Within PET-OMat-S (machine-learned potential), orthorhombic CoFeP [Pnma, no. 62] is found to have a volume of 11 Å³/atom. Within DFT (PBE), tetragonal GaTe2Tl [I4/mcm, no. 140] is found to have a volume of 32 Å³/atom. Experimentally, GaTe2Tl (I4/mcm) has a volume of 30.48 Å³/atom (diffraction). Within PBE+D3(BJ), monoclinic MoPdS6Ti [Cm, no. 8] is found to have a volume of 17 Å³/atom. Within MACE-MPA-0 (machine-learned potential), cubic OSb [Pm-3m, no. 221] is found to have a volume of 17 Å³/atom.